Simulation summary

Task: estimate the AM05 result for CuPt-ordered GaAlAs2 (space group R3m).
Answer: volume 23.2 A^3/atom

Q: What does PBE+rVV10L give for ZrHfCo4Si4 (space group #12) (under biaxial strain of -0.8% in the (001) plane)?
A: The N(E) within ~0.2 eV of EF is 0.520 states/eV per atom.

Task: estimate the DFT (PBEsol) result for Hf3GeO8 (space group #25).
Answer: distance from germanium to the furthest atom in its first coordination sphere 1.950 Å

In experiments on unstrained VO2 (P42/mnm), the volume is 9.77 Å³/atom (diffraction).
Q: What does DFT (PBEsol) give for rutile VO2 (space group P42/mnm) (+0.8% biaxial strain in the (001) plane)?
A: The volume is 9.7 A^3/atom.

Q: What does PBE+D3(BJ) give for ZnSnO2 (space group #6) (at 12 GPa)?
A: The volume is 12.9 A^3/atom.

Q: What does r2SCAN+rVV10 give for Cr2OTeI2 (space group Pmm2)?
A: The volume is 25.6 A^3/atom.

Task: estimate the r2SCAN meta-GGA result for YIn3Sc4N8 (space group #6) (under biaxial strain of +1.6% in the (001) plane).
Answer: volume 12.6 A^3/atom

Q: What does HSE06@PBE give for SnGeSeTe (space group #6) (at 1.5 GPa)?
A: The calculated direct gap Eg,dir is 0.859 eV.